We ran PET-OMAD-S (machine-learned potential) on ordered Cu2SiTe1.5Se1.5 (P1) and found that its energy of formation is -0.14 eV per atom.
We ran hybrid DFT (HSE06) on a sodium-on-strontium substitution (NaSr) in SrGa2S4 (strontium thiogallate) (Cccm) (1 in 4) and found that its calculated widest gap near the Fermi level is 3.726 eV and its calculated gap between filled and empty levels is 0.000 eV. In the lab, undoped SrGa2S4 (orthorhombic, Fddd) shows a band gap of 4.4 eV.
We ran DFT (r2SCAN) on La4Ag3AuSi4 (Imm2) and found that its density of states within about 0.4 eV of the Fermi level is 0.446 states/eV per atom, its shear modulus (Hill average) is 45.44 GPa, its Young's modulus (Hill average) is 115.4 GPa, its Poisson's ratio (Hill average) is 0.270, its longitudinal speed of sound in a polycrystal is 4.547 km/s and its transverse speed of sound in a polycrystal is 2.553 km/s.
When a niobium-on-titanium substitution (NbTi) (next to 2 As and 10 Ti) in Ti3As (I-4) (1 in 24) is calculated with r2SCAN+D3(BJ)-ATM (remark: doubtful: it includes the strain energy of another functional's geometry), the substitution energy is 0.11 eV.
We ran revTPSS on neutral interstitial antimony (Sb_i) in SnSb11 (P3m1) (48-atom cell) and found that its density of states within about 0.4 eV of the Fermi level is 0.329 states/eV per atom.
We ran r2SCAN+D3(BJ) on the In3AuBa(100) surface (I4mm) (4.7 Å film) and found that its surface energy is 0.84 J/m².
When ordered InP0.125As0.75Sb0.125 (Cm) is calculated with DFT (r2SCAN), the lattice constant a is 29.46 Å, the lattice constant b is 4.334 Å and the lattice constant c is 7.501 Å.
When a gallium-on-germanium substitution (GaGe) (site 4 of 6) in ordered Ge0.75Si0.25 (P21/m) (1 in 24) is calculated with vdW-DF2 (remark: doubtful: it includes the strain energy of another functional's geometry), the substitution energy is 0.05 eV.
When Cr21V2Nb (C2/m) is calculated with hybrid DFT (HSE06), the volume is 11.5 Å³ per atom.
We ran DFT-PBEsol on N substituting for O (site 1 of 4) in Ba4Ru3O10 (Cmce) (1 in 20) and found that its density of states within about 0.4 eV of the Fermi level is 0.491 states/eV per atom, its spin polarisation near the Fermi level is -4.52 %, its net spin moment of the cell is 0.435 μB and its largest spin moment on one atom is 0.173 μB.
We ran BLYP on the (11-20) surface of PdAuSnBi (P3m1) (4.3 Å film) (remark: doubtful: it includes the strain energy of another functional's geometry) and found that its surface energy is 0.39 J/m².
We ran DFT-PBEsol on a neutral O interstitial in In6Ga2N5As3 (P3m1) (48-atom cell) (remark: doubtful: the cells may differ in a second way, such as a distortion that only some of them made, so their differences needn't come from the stated change) and found that its density of states within about 0.4 eV of the Fermi level is 0.135 states/eV per atom.
When ordered Hf0.5Zr0.5V2 (F-43m) is calculated with hybrid DFT (HSE06), the density of states within about 0.4 eV of the Fermi level is 1.670 states/eV per atom.
When TaTi4C5 (I4/m) is calculated with hybrid DFT (HSE06), the calculated band gap is 0.00 eV.
We ran BEEF-vdW on the ZrIn2F6(010) surface (C2/m) (15.5 Å film) and found that its electron affinity is 3.50 eV.
We ran r2SCAN+D3(BJ) on ZrSe3 (P21/m) and found that its volume is 24.0 Å³ per atom. In the lab, it shows a volume of 23.89 Å³/atom (diffraction).